First-principles data

compound	symmetry	case	functional	remark	result	observed
HfWSe₄	P2/m	+0.75% (001) biaxial strain	r2SCAN+rVV10	-	lattice constant a 6.174 Å; lattice parameter b 3.555 Å; lattice constant c 6.203 Å; density 8.273 g/cm³; average nearest-neighbor distance 2.584 Å; shortest bond length from Hf to its first coordination sphere 2.642 Å	-
Ti₃Cu₄	I4/mmm	-1.6% [001] uniaxial strain	DFT-PBEsol	-	average volume per atom 13.4 Å^3/atom	unstrained Ti3Cu4 (I4/mmm): volume 13.86 Å³/atom (diffraction)
Fe3Se4	C2/m	-2% uniaxial strain along [100]	LAK	-	D(E) averaged from about 0.2 eV below to about 0.2 eV above E_F 0.448 states/eV per atom; spin polarization around the Fermi energy -10.85 %; highest spin moment of any atom 2.246 μ_B	unstrained Fe3Se4 (monoclinic, pseudo NiAs type, C2/m): ordered moment 2.89 μB (powder, for Fe, 4.2 K, Fe(1) site, 2(c), neutron diffraction)
InSbSSe₂	P3m1	-0.5% [112̄0] uniaxial strain	OFR2	-	directionally averaged hole effective mass (harmonic mean) 0.524 m_e; median photon energy hν for optical transitions 3.132 eV	-
1T-hafnium(IV) telluride	-	+1.6% strain along the [112̄0] axis, no transverse cell relaxation	rev-vdW-DF2	-	D(E) averaged from about 0.2 eV below to about 0.2 eV above E_F 0.279 states/eV per atom; mean Fermi velocity ⟨v_F⟩ 4.320 10⁵ m/s; strain energy 1.620 meV atom⁻¹; uniaxial stress (tension positive) 1.168 GPa	-
Cd3Zn3S2Te4	P3m1	-	PET-OMat-S (machine-learned potential)	without LO-TO splitting	maximum zone-center phonon frequency (no LO-TO splitting) 291 1/cm	-
Cr₂FePt₉	P4/mmm	-	DFT-r2SCAN	-	elastic stiffness coefficient c13 194.7 GPa; elastic stiffness coefficient c33 343.0 GPa; elastic stiffness coefficient c44 113.5 GPa; highest spin moment of any atom 3.613 μ_B; ν_H 0.325; longitudinal acoustic velocity (polycrystalline average) 4.557 km/s	-
NiCo₂CuAl₄	R3̄m	-	DFT-PBEsol	-	reflectance R at λ = 589 nm 41.35 %; n(589 nm) 2.627; extinction coefficient k at 589 nm 2.182; n(193 nm) 1.617; extinction coefficient k at 193 nm 2.412	-
C₂H₉N₄S₄P	Cc	-	MACE-MPA-0+D3(BJ) (machine-learned potential)	-	enthalpy of formation -0.36 eV per atom	-
CdZnGeSe₄	I4̄	-3% (001) biaxial strain	DFT-PBEsol	-	calculated minimum direct band gap 0.811 eV	-
Al4As3Sb	I-42m	-	DFT-HSE06	-	average volume per atom 24.3 Å^3/atom	-
La₃MnAlS₇	P6₃	in the ferromagnetic phase	DFT-HSE06	doubtful: it includes the strain energy of another functional's geometry	enthalpy of formation -2.00 eV per atom	-
IrCu₆	R3̄m	-	SCAN	-	calculated band gap E_g 0.00 eV	-
Sc₂TiZnN	P4/mmm	-1.5% [001] uniaxial strain	PET-OMat-S (machine-learned potential)	-	average volume per atom 15.8 Å^3/atom	-
Sr2In2S5	Ima2	-	r2SCAN+rVV10	-	calculated minimum direct band gap 0.951 eV	-
CaO₂ (calcium dioxide)	I4/mmm	-	DFT-PBEsol	-	enthalpy of formation -1.97 eV per atom	formation enthalpy -652.7 kJ/mol (298 K)
Cu3Pb	R-3m	-	EAM (force field)	-	Voigt–Reuss–Hill shear modulus 27.53 GPa; Young's modulus E in the Hill approximation 78.50 GPa; total-energy difference E − E_Pmmn -16.99 meV atom⁻¹; ν_H 0.426; longitudinal acoustic velocity (polycrystalline average) 4.417 km/s; polycrystalline shear wave velocity 1.589 km/s	-
WCr2PtP	P4/mmm	-	DFT-HSE06	doubtful	average volume per atom 16.8 Å^3/atom	-
MoAl5	R-3c	-	r2SCAN-L	doubtful: it includes the strain energy of another functional's geometry	enthalpy of formation -0.26 eV per atom	-
KLi₂LaI₆	R3	-	DFT-PBEsol	-	calculated band gap E_g 3.14 eV	-
U2NiZnSn2	P-6m2	-	PET-OMat-S (machine-learned potential)	-	enthalpy of formation -0.11 eV per atom	-
Cu2InAlO4	P2/m	at 1.5 GPa	DFT (LDA)	-	average volume per atom 11.4 Å^3/atom	-
Ni₂Cu	P2/m	-	DFT-r2SCAN	doubtful: it includes the strain energy of another functional's geometry	enthalpy of formation 0.05 eV per atom	-
Ni₂Cu₄Al	R3m	-0.8% (0001) biaxial strain	DFT-r2SCAN	-	magnetization M 0.08 Bohr magnetons per atom	-